{"compound": "rutile NiF2", "space_group": "P42/mnm", "method": "r²SCAN+U", "pressure derivative of the band gap [meV/GPa]": 3.8, "calculated bandgap volume deformation potential αV [eV]": -0.47, "calculated rate of change of the minimum vertical gap with the natural logarithm of volume [eV]": -0.46, "relative change in magnetic moment per unit volumetric strain, (dM/M)/(dV/V)": 0.05, "incompressibility K [GPa]": 124, "measured": "bulk modulus = 119.7 GPa (single crystal, Voigt-Reuss-Hill average of measured single-crystal constants)"}
{"compound": "cubic platinum disulphide (PtS2)", "space_group": "No. 227", "method": "DFT-r2SCAN", "pressure derivative of the band gap [meV/GPa]": 0.9, "calculated bandgap volume deformation potential αV [eV]": -0.06, "calculated rate of change of the minimum vertical gap with the natural logarithm of volume [eV]": -1.22, "incompressibility K [GPa]": 59.8}